Task: estimate the GGA-PBEsol result for CrMnAs (space group P4/nmm) (remark: doubtful).
Answer: mean atomic volume 13.0 Å³ per atom

Task: estimate the PET-OMAD-S+D3(BJ) (machine-learned potential) result for Sr₂CaBr₆ (space group C2/m).
Answer: mean atomic volume 31.4 Å³ per atom

Q: What does r2SCAN+D3(BJ) give for VSn2S6 (space group R-3)?
A: The mean atomic volume is 21.3 Å³ per atom.

Q: What does GGA-PBEsol give for Zr4N2O5 (space group I4cm) (+1% biaxial strain in the (110) plane)?
A: The mean atomic volume is 11.9 Å³ per atom.

Q: What does r²SCAN give for Ru₂Sb₃ (space group R3̄c)?
A: The mean atomic volume is 21.6 Å³ per atom.

Task: estimate the r2SCAN+D3(BJ) result for Sn₃S₃Se₂Te (space group P3m1) ((0001)-plane biaxial strain: +0.8%).
Answer: mean atomic volume 25.8 Å³ per atom

Q: What does r²SCAN give for Co₆PdNi₅ (space group Immm)?
A: The mean atomic volume is 11.1 Å³ per atom.

Task: estimate the HSE result for Fe4MnCoPt4Ni2 (space group P4mm) (remark: doubtful: the cell isn't fully relaxed).
Answer: mean atomic volume 13.7 Å³ per atom

Task: estimate the GGA-PBEsol result for Hf₃IrPdIn₃ (space group P6̄).
Answer: mean atomic volume 19.5 Å³ per atom

Task: estimate the HISS result for Lu2ZnNi2 (space group Immm).
Answer: mean atomic volume 17.5 Å³ per atom

Task: estimate the r²SCAN result for PtCu₆ (space group R3̄).
Answer: mean atomic volume 12.1 Å³ per atom

Task: estimate the GGA-PBEsol result for copper indium diselenide (space group R3m).
Answer: mean atomic volume 24.0 Å³ per atom
Experimentally, CuInSe2 (I-42d) has a volume of 24.30 Å³/atom (293 K, diffraction).

Q: What does HSEsol give for 1T-PdSe2 (space group P-3m1) (+2% uniaxial strain along [1-100])?
A: The mean atomic volume is 19.2 Å³ per atom.
In experiments on unstrained PdSe2 (Pbca), the volume is 21.20 Å³/atom (diffraction).

Q: What does PET-OMat-S+D3(BJ) (machine-learned potential) give for BiScCl6 (space group R-3)?
A: The mean atomic volume is 25.9 Å³ per atom.

Q: What does r²SCAN give for Pt₃CuSn₆ (space group R3̄m)?
A: The mean atomic volume is 21.5 Å³ per atom.

Task: estimate the PET-OMat-S (machine-learned potential) result for V₅Se₂S₂ (space group C2/m) ((001)-plane biaxial strain: +2.4%).
Answer: mean atomic volume 15.6 Å³ per atom

Q: What does r²SCAN give for La2Ti2O7 (space group P21)?
A: The mean atomic volume is 12.7 Å³ per atom.
Measurements on it find a volume of 12.65 Å³/atom (diffraction).

Q: What does GGA-PBEsol give for Sr₂Cu₂MgO₂Se₂ (space group I4/mmm) (at 8 GPa)?
A: The mean atomic volume is 15.0 Å³ per atom.

Q: What does r²SCAN give for KRhF₆ (space group R3̄) (remark: doubtful)?
A: The mean atomic volume is 14.1 Å³ per atom.

Q: What does r²SCAN give for C15 UOs₂ (remark: doubtful)?
A: The mean atomic volume is 17.7 Å³ per atom.
In experiments on it, the volume is 17.68 Å³/atom (diffraction).

Task: estimate the r²SCAN result for NaFeAlH₆ (space group P312) ((0001)-plane biaxial strain: +0.75%).
Answer: mean atomic volume 8.9 Å³ per atom

Task: estimate the PET-OMat-S+D3(BJ) (machine-learned potential) result for TiSn2S3Se3 (space group R3).
Answer: mean atomic volume 22.9 Å³ per atom

Task: estimate the HSE result for Mg₂HgCdTe₄ (space group P3m1).
Answer: mean atomic volume 34.5 Å³ per atom

Task: estimate the PET-OMat-S (machine-learned potential) result for GeRhF₆ (space group R3̄).
Answer: mean atomic volume 13.1 Å³ per atom